| Compound | Space group | System | lab value | Theory | Result |
|---|---|---|---|---|---|
| ErZr2TaRu4 | P4/mmm | (001) surface | - | r2SCAN meta-GGA | surface energy γ 2.34 J m-2 |
| ZnCdS$_2$(120) | Pna2$_1$ | - | - | r2SCAN+rVV10 | surface energy γ 0.58 J m-2 |
| InRuCoZr | F$\bar{4}$3m | - | - | r2SCAN+rVV10 | K$_0$ 159 GPa |
| NH6AsO4 | I-42d | - | - | an optimally tuned hybrid with spin-orbit coupling | calculated band gap E$_g$ 8.20 eV |
| sodium cuprate(III) (NaCuO$_2$) | C2/m | - | volume 11.45 Å³/atom (diffraction) | r2SCAN+U | atomic volume 11.3 A^3/atom |
| cubic Zr2C | Fd-3m | - | - | r2SCAN meta-GGA | atomic volume 17.5 A^3/atom |
| MoVKO$_6$ | R3m | - | - | r2SCAN meta-GGA | high-frequency dielectric constant ε$_∞$ (r2SCAN) 5.12 |
| CuCdAuSiTe4 | Pc | - | - | r2SCAN's bands fitted to HSE06's (with spin-orbit coupling) | E$_g$ of the adopted band structure in HSE06 with spin-orbit interaction 1.01 eV |